First-principles data

GGA-PBEsol predicts that MoNiB2 [P21/m] has a calculated band gap of 0.0 eV.
HSE predicts that Al3FeSn2Y3 [P-62m] has a calculated band gap of 0.0 eV.
GGA-PBEsol predicts that In2PdPt [P4/mmm] has a calculated band gap of 0.0 eV.
HSE predicts that AsIn5Sb4 [Cm] has a calculated band gap of 0.2 eV.
HSE gives Pb2Hg2SeS3 [P3m1] a calculated band gap of 1.3 eV.
N12-SX gives AlCsH2(100) [Cmcm] (t_film = 8.9 Å) a calculated band gap of 0.5 eV.
HSEsol gives a film, in (11-20) orientation, of HgS3Zn2 (ca. 8 Å thick, in the ordered crystal's own setting, outermost S sites occupied by Se) a calculated band gap of 2.6 eV.
HISS predicts that silver indium selenide(100) [Pna2_1] (t_film = 7.3 Å) has a calculated band gap of 2.3 eV. Measurements on bulk AgInSe2 (I-42d) find a band gap of 1.18 eV.
MVS predicts that Hf2SiAsTe2 [P-4m2] has a calculated band gap of 0.0 eV.
BEEF-vdW gives full-Heusler Fe2SiTi(110) (t_film = 6.0 Å) (remark: doubtful) a calculated band gap of 0.0 eV. Experimentally, Fe2SiTi (full Heusler L2_1, Fm-3m) has a band gap of 0.4 eV (film, 300 K, optical absorption).
GGA-PBEsol predicts that InPd7Sb2(100) [I4/mmm] (t_film = 8.0 Å) has a calculated band gap of 0.0 eV.
HSE gives AgAuS2(010) [C2/m] (t_film = 3.6 Å) a calculated band gap of 0.0 eV.
HSE predicts that PTeY2(11-20) [R-3m] (t_film = 6.1 Å) has a calculated band gap of 0.0 eV.
SG4 gives AuPt4Zn3 [Fmm2] a calculated band gap of 0.0 eV.
rev-vdW-DF2 predicts that Pt3Sb2 [Ibam] has a calculated band gap of 0.0 eV.
HSE gives Cu3Ti(0001) [P6_3/mmc] (t_film = 8.3 Å) a calculated band gap of 0.0 eV.
HSE03 predicts that Co3Ni(11-20) [R-3m] (t_film = 7.3 Å) has a calculated band gap of 0.0 eV.
r2SCAN+SOC predicts that GaGeMg2(010) [P2_1/m] (t_film = 6.0 Å) has a calculated band gap of 0.0 eV.
r²SCAN predicts that Pt3Si4Zr2(110) [Cmce] (t_film = 7.6 Å) has a calculated band gap of 0.0 eV.
GGA-PBEsol gives a (10-10) film of BaSr2Au6 (about 7 Å thick ({11-20} on the underlying hexagonal axes), with Pt for the outermost Au) a calculated band gap of 0.0 eV.
HSE predicts that chromium antimony trisulfide(001) [Pnma] (t_film = 12.5 Å) has a calculated band gap of 1.7 eV. In the lab, bulk CrSbS3 (Pnma) shows a band gap of 0.9 eV (resistivity against temperature).
HSE12 gives S2SmTl [R-3m] a calculated band gap of 0.0 eV.
HSE12s+SOC predicts that CdSe3Zn2(10-10) [P31m] (t_film = 18.4 Å) has a calculated band gap of 2.3 eV.
HISS+SOC predicts that the (010) surface of K2PdF3Br [Amm2] (19.8 Å film) has a calculated band gap of 3.3 eV.